{"compound": "CdMg₄S₄Se", "space_group": "I4̄m2, #119", "system": "-4.5% biaxial strain in the (110) plane", "method": "PBEsol", "remark": "without LO-TO splitting", "maximum zone-center phonon frequency (no LO-TO splitting) [cm^-1]": 389}
{"compound": "Pb₂AlTaO₆ (lead aluminum tantalum oxide)", "space_group": "Pmm2, #25", "method": "MACE-MPA-0 (machine-learned potential)", "remark": "without LO-TO splitting", "maximum zone-center phonon frequency (no LO-TO splitting) [cm^-1]": 672}
{"compound": "Sr₂Bi₃ intermetallic", "space_group": "Immm, #71", "system": "on the lattice of Ba2Bi3", "method": "r2SCAN", "remark": "without LO-TO splitting", "maximum zone-center phonon frequency (no LO-TO splitting) [cm^-1]": 100}
{"compound": "Mn₂Fe₂Ni intermetallic", "space_group": "I4mm, #107", "system": "+1% uniaxial strain along [001], other dimensions held", "method": "SevenNet-0 (machine-learned potential)", "remark": "without LO-TO splitting", "maximum zone-center phonon frequency (no LO-TO splitting) [cm^-1]": 406}
{"compound": "LiO₂Cl", "space_group": "Cmcm, #63", "method": "r2SCAN+D3(BJ)", "remark": "without LO-TO splitting", "maximum zone-center phonon frequency (no LO-TO splitting) [cm^-1]": 853}
{"compound": "orthorhombic cadmium orthostannate", "system": "+3.6% shear strain between [001] and [010]", "method": "CHGNet 0.3.0+D3(BJ) (machine-learned potential)", "remark": "without LO-TO splitting", "maximum zone-center phonon frequency (no LO-TO splitting) [cm^-1]": 541}
{"compound": "KAg₂RhF₆ (potassium silver rhodium fluoride)", "space_group": "R3̄, #148", "system": "on the lattice of RbAg2RhF6", "method": "r2SCAN", "remark": "without LO-TO splitting", "maximum zone-center phonon frequency (no LO-TO splitting) [cm^-1]": 497}
{"compound": "IrPt intermetallic", "space_group": "P4/nmm, #129", "system": "on the lattice of FePt", "method": "r2SCAN", "remark": "doubtful: it relaxed to a cell whose proportions differ from the given one's by over 8%; without LO-TO splitting", "maximum zone-center phonon frequency (no LO-TO splitting) [cm^-1]": 224}
{"compound": "Cd₂Zn₂Se₃Te", "space_group": "Pm, #6", "system": "+6.75% shear strain between [001] and [010]", "method": "PBEsol", "remark": "without LO-TO splitting", "maximum zone-center phonon frequency (no LO-TO splitting) [cm^-1]": 210}
{"compound": "Zn₂GeSiN₄", "space_group": "Pm, #6", "method": "PET-OMAD-S (machine-learned potential)", "remark": "without LO-TO splitting", "maximum zone-center phonon frequency (no LO-TO splitting) [cm^-1]": 964}
{"compound": "platinum ditelluride", "space_group": "P3̄m1, #164", "method": "PET-MAD-S 1.6 (machine-learned potential)", "remark": "without LO-TO splitting", "maximum zone-center phonon frequency (no LO-TO splitting) [cm^-1]": 161}
{"compound": "TaZnGaMg", "space_group": "I-4m2", "method": "PBEsol", "remark": "without LO-TO splitting", "maximum zone-center phonon frequency (no LO-TO splitting) [cm^-1]": 314}
{"compound": "enargite-type copper(I) tetrathiophosphate", "system": "-1.5% biaxial strain in the (010) plane", "method": "r2SCAN", "remark": "without LO-TO splitting", "maximum zone-center phonon frequency (no LO-TO splitting) [cm^-1]": 508, "observed": "unstrained Cu3PS4 (Pmn21): highest zone-centre phonon 539 cm⁻¹ (298 K, A' mode, IR and Raman)"}
{"compound": "Zn₂Ga₂Sn₂Sb₅P", "space_group": "C2, #5", "method": "r2SCAN", "remark": "without LO-TO splitting", "maximum zone-center phonon frequency (no LO-TO splitting) [cm^-1]": 299}
{"compound": "B₄PAsSb₂", "space_group": "Pmm2, #25", "method": "PBEsol", "remark": "without LO-TO splitting", "maximum zone-center phonon frequency (no LO-TO splitting) [cm^-1]": 699}
{"compound": "Ru₇Ir intermetallic", "space_group": "Fmm2, #42", "method": "MACE-MPA-0 (machine-learned potential)", "remark": "without LO-TO splitting", "maximum zone-center phonon frequency (no LO-TO splitting) [cm^-1]": 217}
{"compound": "BaPdInAl₂ intermetallic", "space_group": "I4mm, #107", "method": "PBEsol", "remark": "without LO-TO splitting", "maximum zone-center phonon frequency (no LO-TO splitting) [cm^-1]": 249}
{"compound": "Sn₃Pb₃S₂Se₄", "space_group": "C2, #5", "system": "+0.5% biaxial strain in the (010) plane", "method": "PBEsol", "remark": "without LO-TO splitting", "maximum zone-center phonon frequency (no LO-TO splitting) [cm^-1]": 194}
{"compound": "CuPb₂As₃ (copper lead arsenide)", "space_group": "Cc, #9", "system": "+1.5% biaxial strain in the (010) plane", "method": "PBEsol", "remark": "without LO-TO splitting", "maximum zone-center phonon frequency (no LO-TO splitting) [cm^-1]": 239}
{"compound": "CuAu-type copper indium disulfide", "system": "-1.5% biaxial strain in the (110) plane", "method": "SevenNet-l3i5+D3(BJ) (machine-learned potential)", "remark": "without LO-TO splitting", "maximum zone-center phonon frequency (no LO-TO splitting) [cm^-1]": 309, "observed": "unstrained CuInS2 (I-42d): highest zone-centre phonon 328 cm⁻¹ (infrared spectroscopy)"}
{"compound": "Zn₅Cu₄ intermetallic", "space_group": "I4/mmm, #139", "system": "at 16 GPa", "method": "SevenNet-l3i5 (machine-learned potential)", "remark": "without LO-TO splitting", "maximum zone-center phonon frequency (no LO-TO splitting) [cm^-1]": 240}
{"compound": "Ge₄RuP₄", "space_group": "P1, #1", "system": "+3% biaxial strain in the (001) plane", "method": "r2SCAN", "remark": "without LO-TO splitting", "maximum zone-center phonon frequency (no LO-TO splitting) [cm^-1]": 399}
{"compound": "ZrPdNiSi2", "space_group": "I-4m2", "method": "SevenNet-0 (machine-learned potential)", "remark": "without LO-TO splitting", "maximum zone-center phonon frequency (no LO-TO splitting) [cm^-1]": 527}
{"compound": "TiPd₄ intermetallic", "space_group": "I4/m, #87", "system": "on the lattice of CrPd4", "method": "PBEsol", "remark": "without LO-TO splitting", "maximum zone-center phonon frequency (no LO-TO splitting) [cm^-1]": 212}
{"compound": "zircon-type scandium orthovanadate", "space_group": "I4₁/amd, #141", "system": "at 2 GPa", "method": "r2SCAN", "remark": "without LO-TO splitting", "maximum zone-center phonon frequency (no LO-TO splitting) [cm^-1]": 950, "observed": "ScVO4 (I41/amd) at ambient pressure: highest zone-centre phonon 914.2 cm⁻¹ (powder, Raman)"}
{"compound": "CdCN2", "space_group": "I-4m2", "method": "PBEsol", "remark": "without LO-TO splitting", "maximum zone-center phonon frequency (no LO-TO splitting) [cm^-1]": 2085}
{"compound": "Ta₂Ti₂CN", "space_group": "P3m1, #156", "method": "PBEsol", "remark": "without LO-TO splitting", "maximum zone-center phonon frequency (no LO-TO splitting) [cm^-1]": 659}
{"compound": "BaFe₂PAs", "space_group": "I4mm, #107", "system": "-0.75% uniaxial strain along [100]", "method": "r2SCAN", "remark": "without LO-TO splitting", "maximum zone-center phonon frequency (no LO-TO splitting) [cm^-1]": 421}
{"compound": "Y₂Fe₂CSi₂", "space_group": "C2/m, #12", "system": "at 3 GPa", "method": "PET-OMat-S (machine-learned potential)", "remark": "without LO-TO splitting", "maximum zone-center phonon frequency (no LO-TO splitting) [cm^-1]": 875}
{"compound": "niobium monoarsenide", "space_group": "I4₁md, #109", "system": "+2.4% biaxial strain in the (100) plane, other dimensions held", "method": "r2SCAN", "remark": "without LO-TO splitting", "maximum zone-center phonon frequency (no LO-TO splitting) [cm^-1]": 251, "observed": "unstrained NbAs (non-centrosymmetric body-centred tetragonal (NbAs type), I41md): highest zone-centre phonon 268.2 cm⁻¹ (single crystal, 300 K, polarized micro-Raman)"}
{"compound": "Al₄NPAs₂", "space_group": "Amm2, #38", "method": "PET-MAD-S 1.6 (machine-learned potential)", "remark": "without LO-TO splitting", "maximum zone-center phonon frequency (no LO-TO splitting) [cm^-1]": 555}
{"compound": "YAg2Al3", "space_group": "P6/mmm", "method": "MACE-MPA-0 (machine-learned potential)", "remark": "without LO-TO splitting", "maximum zone-center phonon frequency (no LO-TO splitting) [cm^-1]": 361}